DFT results

With r2SCAN, we obtain for Co₃Si (P6₃/mmc) (ε_biax = +3% in the (101̄0) plane) a V/N of 10.5 Å³/atom. With rigid-ion Morse (force field), we obtain for SrZrO3 (R-3) a V/N of 15.4 Å³/atom. Experimentally, SrZrO3 (Pnma) has a volume of 13.79 Å³/atom (diffraction). With r2SCAN, we obtain for A15 AuNb₃ a cell length a of 5.214 Å, a D_calc of 11.14 g cm⁻³, a mean NN distance of 2.684 Å and an average distance from Au to its 12 nearest neighbors of 2.915 Å. When it is measured, a = 5.203 Å (A15, arc-melted, annealed 1 week at 1400 C). Calculations on In2PAs (P3m1) (-2.4% biaxial strain in the (0001) plane) with HSE06 yield a calculated minimum direct band gap of 0.614 eV. With LDA, we obtain for AuAg₃S₂ (R32) an effective mass of electrons of 0.47 m0. With PBEsol+D3(BJ), we obtain for ordered In₀.₅Ga₀.₅S₀.₅Se₀.₅ (Pm) (remark: doubtful: it includes the strain energy of another functional's geometry) a ΔEf of -0.54 eV/atom. With r2SCAN+D3(BJ), we obtain for ordered FeTaTe₀.₅Se₂.₅ (Pm) (remark: not the ground state) a ΔEf of -0.61 eV/atom. With OFR2, we obtain for BaAg4Sb2 (R-3m) (on the lattice of SrAg4Sb2) a DOS within ~0.2 eV of EF of 0.149 states/eV per atom.